* Sc3B2N3 [Cmmm]: r²SCAN shear modulus 153.4 GPa, Young's modulus of elasticity 371 GPa
* Co4BeGaSi2 [R-3m]: r²SCAN V/N 10.2 Å³/atom
* La2AgSBr5 [Pm], temperature: 300: r²SCAN phonon thermal conductivity κph in the direction where it is highest, from the Boltzmann equation with r2SCAN at 300 K 0.85 W/m·K, average lattice thermal conductivity κL at 300 K without isotope scattering (Boltzmann transport equation, r2SCAN) 0.70 W/m·K, four-phonon scattering fraction for heat-carrying modes at 300 K from the Boltzmann transport equation with r2SCAN 19 %, mean free path above which phonons carry half of the heat at 300 K (Boltzmann transport, r²SCAN) 7.1 nm
* AgSb2Se3Cl [P21/m]: r²SCAN+rVV10 crystal density 5.81 g/cm³, signed distance to the hull of all other phases (positive above) 29 meV/atom, cohesive energy 2.98 eV atom⁻¹
* NaCaPdH6 [F-43m]: PBEsol logarithmic average phonon frequency ω_log 69.1 meV, defect-free London length λL 72 nm, superconducting coherence length in the clean limit 134 nm, superconducting gap anisotropy on the Fermi surface 12 %, λ × mean-squared phonon energy 6141 meV²
* Sr8H8I5Br3 [Pm]: HSE06 calculated E_gap 4.26 eV
* Rb2LiAlF6 [R-3m]: r²SCAN ΔHf -3.46 eV atom⁻¹
* BaHfSeS2 [Pnma]: r²SCAN crystal density 5.93 g/cm³, signed distance to the hull of all other phases (positive above) 29 meV/atom, cohesive energy 5.42 eV atom⁻¹
* Cs2WO4 (cesium tungstate) [Fd-3m]: r²SCAN calculated E_gap 4.29 eV
* CsAuBr2Cl [I4/mmm]: r²SCAN+rVV10 calculated Kane energy at the minimum direct band gap 3.42 eV
* TlSnF3 [R3c]: rev-vdW-DF2 crystal density 6.24 g/cm³
* Sb3Te2S [P-3m1]: r²SCAN+rVV10 energy width of the hyperbolic regime 0.00 eV, chroma √(a*² + b*²) 4, L* 83, redness (a*) 0.00, CIELAB yellow-blue coordinate b* -4, α_sol (flat surface) 42 %
* Os2Rh [Cmcm], wavelength: 633, thickness: 10: r²SCAN minimum plasma energy over polarizations 3.58 eV, R(633 nm) 66 %, plasmonic quality factor −ε1/ε2 at 633 nm 0.02, L* 85, redness (a*) 1, CIELAB yellow-blue coordinate b* -1
* BaGeF6 (barium hexafluorogermanate) [R-3m]: r²SCAN crystal density 4.86 g/cm³, signed distance to the hull of all other phases (positive above) -123 meV/atom, cohesive energy 4.77 eV atom⁻¹; vs measured: density = 4.56 g/cm³
* TiSCl [Pmmn]: vdW-DF3-opt2 ΔHf -1.68 eV atom⁻¹
* CaZnAsH [P4/nmm]: r²SCAN crystal density 4.47 g/cm³, signed distance to the hull of all other phases (positive above) 65 meV/atom, cohesive energy 2.94 eV atom⁻¹
* Hf3TaC4 [Pm-3m]: r²SCAN net magnetization 0.00 μ_B/atom
* NaAsS2 [P21], wavelength: 1550: crystal optics for second-harmonic generation (r²SCAN's bands, shifted to HSE06's gap) SHG walk-off angle (best PM direction, 1550 nm fundamental) 7.8 deg, optical anisotropy Δn (1550 nm) 0.494, shortest wavelength generated by phase-matched frequency doubling 584 nm
* NbON (niobium oxynitride) [C2/m]: r²SCAN net magnetization 0.00 μ_B/atom
* Pb2ScTaO6 (lead scandium tantalate) [R3]: r²SCAN high-frequency dielectric constant 5.72, frequency of the softest optical mode at the Brillouin-zone center 50 1/cm, frequency of the highest optical mode at the Γ point (LO–TO splitting included) 819 1/cm
* CaMn5As4 [C2/m]: r²SCAN effective mass of electrons 0.98 mₑ
* Ba3Ti3O6(BO3)2 [Pmn21], without spin polarization: r²SCAN calculated direct band gap 3.47 eV
* CaGaN [P4/nmm]: r²SCAN+rVV10 V/N 15.7 Å³/atom; vs measured: volume = 16.05 Å³/atom (diffraction)
* Li5Sc2TaO8 [C2]: GW (G0W0@r²SCAN) calculated E_gap 6.08 eV